Simulation summary

* SbAl$_{2}$BN$_{4}$ (Cm), at p = 5 GPa: PBEsol atomic volume 10 Å³/atom
* HfZrTi2N4 (Cm), +1.5% uniaxial strain along [010]: PET-MAD-S 1.6 (machine-learned potential) atomic volume 11 Å³/atom
* Si3C (R3m), -2% uniaxial strain along [0001]: PBEsol (remark: doubtful: the k-mesh, or the interpolation on it, may be too coarse) atomic volume 14 Å³/atom
* FePtNi$_{2}$ (Pmma), ε_[100] = +1.2%, uniaxial: PET-OMat-S (machine-learned potential) atomic volume 12 Å³/atom
* SnSi$_{4}$CGe$_{4}$ (R3m): PET-MAD-S 1.6 (machine-learned potential) atomic volume 20 Å³/atom
* GaAl7N8 (P3m1): CHGNet 0.3.0 (machine-learned potential) atomic volume 11 Å³/atom
* raspite-type lead(II) tungstate: PET-OMat-S (machine-learned potential) atomic volume 16 Å³/atom; vs experiment: volume 14.89 Å³/atom (diffraction)
* Ga$_{2}$AlSb$_{3}$ (I-4m2): AM05 atomic volume 29 Å³/atom
* Si$_{5}$Ge$_{4}$Sn (R3m), at p = 2 GPa: MACE-MPA-0 (machine-learned potential) atomic volume 22 Å³/atom
* Ni$_{3}$Al$_{4}$ (C2/m): PET-OMAD-S (machine-learned potential) atomic volume 14 Å³/atom
* lanthanum aluminum oxide (Imma), at p = 9 GPa: PET-MAD-S 1.6 (machine-learned potential) atomic volume 10 Å³/atom; vs experiment: LaAlO3 (Pm-3m) at ambient pressure: volume 11.11 Å³/atom (diffraction)
* face-centered cubic cobalt metal: PBE atomic volume 11 Å³/atom; vs experiment: volume 11.13 Å³/atom (291 K, diffraction)
* PbB$_{2}$SiO$_{6}$ (R-3): PBE atomic volume 11 Å³/atom
* tellurium (Pm-3m), under biaxial strain of +0.75% in the (110) plane: MACE-MPA-0 (machine-learned potential) atomic volume 33 Å³/atom; vs experiment: unstrained Te (P3121): volume 33.99 Å³/atom (diffraction)
* SnC (P63mc), started as P63mc (form 2): r2SCAN atomic volume 16 Å³/atom
* K$_{5}$SCl$_{3}$ (P-62m): PET-OMAD-S (machine-learned potential) atomic volume 42 Å³/atom